Simulation summary

PBE+D3(BJ) gives SnTaS<sub>2</sub>Se<sub>2</sub> in P3m1, trigonal a volume of 21.4 Å^3/atom.

DFT-PBEsol gives Li3Mg2Bi2 in C2/m a calculated band gap of 0.00 eV.

DFT-PBE predicts that α-diplatinum silicide (uniaxially strained by +1.2% along [100]) has a DOS near E<sub>F</sub> (about ±0.2 eV) of 0.257 states/eV per atom and an average Fermi velocity of 10.26 10⁵ m/s.

r2SCAN+D3(BJ) gives c-boron phosphide a volume of 11.5 Å^3/atom. When BP (F-43m) is measured, the volume is 11.68 Å³/atom (diffraction).

PBE+D3(BJ) predicts that a 2D slab of Cd<sub>2</sub>ZnCl<sub>6</sub> (in the unit cell of Mg<sub>2</sub>ZnCl<sub>6</sub>) has a conduction band minimum below the vacuum level of 3.36 eV.

DFT-PBE gives Ba<sub>2</sub>TiSnO<sub>6</sub> in P4/mmm, tetragonal (-3% biaxial strain parallel to (001), zero out-of-plane strain) a calculated E<sub>g</sub>^dir of 3.021 eV.

DFT-PBEsol predicts that Ge9Si in I-4m2 (+1.2% shear strain between [001] and [100]) has a lowest zone-center optical phonon frequency (negative if imaginary) of 61.06 cm-1.

PBE+D3(BJ) predicts that ScTaCl<sub>8</sub> in P2, monoclinic ((001)-plane biaxial strain: +1%) (remark: doubtful) has a unit-cell parameter b of 7.366 Å and a lattice constant c of 6.238 Å.

LAK gives Sc<sub>2</sub>AlN<sub>3</sub> in C2/m, monoclinic a calculated E<sub>g</sub>^dir of 1.585 eV.

DFT-PBEsol predicts that Ba2CaSn3O9 in P-3m1 has a volume of 13.7 Å^3/atom.

DFT-PBEsol predicts that Sc2AlGaSb4 in P3m1 has an enthalpy of formation of -0.18 eV/atom.

DFT (r2SCAN) predicts that Cl2NbP2Sb in P-6m2, No. 187 (at 2 GPa) has a DOS near E<sub>F</sub> (about ±0.2 eV) of 0.436 states/eV per atom.

DFT-PBEsol gives Cs<sub>2</sub>SnGeCl<sub>6</sub> in P4/mmm, tetragonal a volume of 31.0 Å^3/atom.

DFT-PBEsol gives WMo<sub>2</sub> in P-3m1, trigonal a DOS near E<sub>F</sub> (about ±0.2 eV) of 0.552 states/eV per atom and an average Fermi velocity of 7.646 10⁵ m/s.

DFT-PBE gives InAlO<sub>3</sub> in R32, rhombohedral a D<sub>calc</sub> of 5.778 g cm⁻³, a nearest-neighbor distance averaged over all atoms of 1.991 Å, an a-axis length of 5.240 Å, a lattice constant c of 13.76 Å and an In-site bond length averaged over the 6 nearest neighbours of 2.205 Å.

DFT-PBEsol gives wurtzite indium phosphide in P6<sub>3</sub>mc, hexagonal (uniaxially strained by -1.6% along [1-100]) a mean transverse strain ε<sub>trans</sub> of 0.446 %.

DFT (r2SCAN) predicts that VWN2 in Imm2 (-3% uniaxial strain along [100]) has an a-axis length of 2.733 Å, a unit-cell parameter b of 5.533 Å, a lattice constant c of 4.894 Å, a D<sub>calc</sub> of 11.79 g cm⁻³, a nearest-neighbor distance averaged over all atoms of 2.111 Å and a shortest N–neighbor distance in the first coordination shell of 2.111 Å.

DFT-PBE predicts that PbSnO<sub>2</sub> in R3m, rhombohedral has an a-axis length of 3.798 Å, a lattice constant c of 18.26 Å, a D<sub>calc</sub> of 7.818 g cm⁻³, a nearest-neighbor distance averaged over all atoms of 2.227 Å, a shortest Pb–neighbor distance in the first coordination shell of 2.432 Å and a largest Pb–ligand distance in the first coordination shell of 2.432 Å.

MS2 predicts that Ta2Hf3Si in P63/mmc (remark: doubtful: it includes the strain energy of another functional's geometry) has an enthalpy of formation of 0.10 eV/atom.

HSE06@PBE gives Cd<sub>4</sub>SeTe<sub>3</sub> in Cm, monoclinic ((100)-plane biaxial strain: -2.4%) a calculated E<sub>g</sub>^dir of 1.085 eV.

AM05 predicts that SrGaAl2As in P3m1 has an enthalpy of formation of -0.36 eV/atom.

PBE+D3(BJ) gives ZrSe<sub>2</sub> (zirconium diselenide) in P-3m1, trigonal a D<sub>calc</sub> of 5.672 g cm⁻³, a nearest-neighbor distance averaged over all atoms of 2.686 Å, an a-axis length of 3.737 Å, a lattice constant c of 6.032 Å and a Se-site bond length averaged over the 3 nearest neighbours of 2.686 Å. Experiment gives it a density of 5.47 g/cm³ and a = 3.76, c = 6.15 Å (C6, 298 K, Zr-rich Zr1+xSe2).

DFT (LDA) gives Hf<sub>3</sub>Co<sub>3</sub>Ge<sub>2</sub>Si in P-62m, hexagonal (remark: doubtful: it includes the strain energy of another functional's geometry) an enthalpy of formation of -0.79 eV/atom.

MACE-MPA-0 (machine-learned potential) gives WC<sub>2</sub> in P6<sub>2</sub>22, hexagonal (remark: without LO-TO splitting) a highest Γ-point phonon frequency of 583 cm-1.